Computed values

AuLiAg6Pt4 [I4/mmm]; MACE-MPA-0 (machine-learned potential); E_form -0.07 eV per atom
Nb2TaN3 [Amm2]; vdW-DF2; volume 11.6 A^3/atom
Au3Ni [P63/mmc]; vdW-DF-C09; electronic DOS in a window of about ±0.2 eV centered on the Fermi energy 0.604 states/eV per atom; total-energy difference E − E_P4/mmm 62.66 meV atom⁻¹
α-Ti [P63/mmc], -2.4% biaxial strain in the (10-10) plane; hybrid DFT (HSE06); theoretical energy band gap 0.00 eV; vs measured: unstrained Ti (P63/mmc): band gap 0 eV (a metal, no gap)
Mo2Ti [Cmcm]; DFT (r2SCAN); EPC constant λ 0.480; 300 K electron mean free path 6.288 nm
InBi [P4/nmm], +1.5% shear strain between [100] and [001]; HSEsol; electronic DOS in a window of about ±0.2 eV centered on the Fermi energy 0.201 states/eV per atom; mean Fermi velocity ⟨vF⟩ 7.427 10⁵ m/s; E(ε) − E(0) 0.693 meV atom⁻¹; shearing stress 0.502 GPa
GaInS2 [R3m], under uniaxial strain of +1% in the [0001] direction; r2SCAN+D3(BJ); cell length a 3.716 Å; c-axis lattice parameter 48.29 Å; volumetric mass density 4.289 g/cm³; average nearest-neighbor distance ⟨dNN⟩ 2.428 Å; minimum first-shell coordination distance d_min of Ga 2.369 Å; longest Ga–X distance (X = first-shell neighbor) 2.442 Å
B3P2Sb [P3m1]; DFT (r2SCAN); volume 13.8 A^3/atom
LiCsTeO4 [F-43m]; SevenNet-l3i5 (machine-learned potential); bulk modulus B 26 GPa
Sr2GeSe3 [P-3m1]; PET-OMat-S (machine-learned potential); bulk modulus B 45 GPa
ZnRhRuZr [Pmmm]; DFT (r2SCAN); electronic DOS in a window of about ±0.2 eV centered on the Fermi energy 0.509 states/eV per atom; mean Fermi velocity ⟨vF⟩ 4.281 10⁵ m/s; ħω_p (directional average) 4.662 eV; ρ0λ averaged over transport directions 12.62 10⁻¹⁶ Ω m²
Sc3Ir2In3 [P-62m]; SevenNet-l3i5 (machine-learned potential); lowest zone-center optical phonon frequency (negative if imaginary) 58.50 cm-1
GaV4SiC2 [P-6m2]; PET-OMat-S (machine-learned potential); E_form -0.57 eV per atom
Au2AgIn2Sn [P-4m2], -2.25% biaxial strain in the (001) plane; hybrid DFT (HSE06); lowest zone-center optical phonon frequency (negative if imaginary) 41.71 cm-1
palladium diantimonide [Pnnm], under uniaxial strain of -2.4% in the [010] direction; WC; volume 23.7 A^3/atom; vs measured: unstrained PdSb2 (Pa-3): volume 22.51 Å³/atom (diffraction)
downeyite (selenious anhydride); SCAN+rVV10; volume 14.4 A^3/atom; vs measured: volume 14.58 Å³/atom (139 K, diffraction)
Ti2SiC [P4/mmm], under uniaxial strain of +0.5% in the [100] direction; DFT (LDA); volume 12.6 A^3/atom
BiAgCaSr [F-43m]; DFT (r2SCAN); bulk modulus B 37 GPa
Y2O2BrI [P4mm], +2.25% [110]/[001] shear strain; rVV10; lowest zone-center optical phonon frequency (negative if imaginary) 61.02 cm-1
HfPd2Si [P63/mmc]; DFT-PBEsol (remark: without LO-TO splitting); maximum zone-center phonon frequency (no LO-TO splitting) 309 cm-1
ZnRh3Ca2 [R-3m]; PET-OMat-S (machine-learned potential); lowest zone-center optical phonon frequency (negative if imaginary) 85.03 cm-1
rhombohedral BiAlO3 [R3c]; DFT (LDA); theoretical direct gap Eg,dir 2.888 eV
RuPbTeO6 [P312], P = 5 GPa; vdW-DF2; net spin moment 0.22 Bohr magnetons per atom
Mg2CdZnTe4 [P-4m2], +3% biaxial strain in the (110) plane, other dimensions held; hybrid DFT (HSE06); theoretical energy band gap 2.10 eV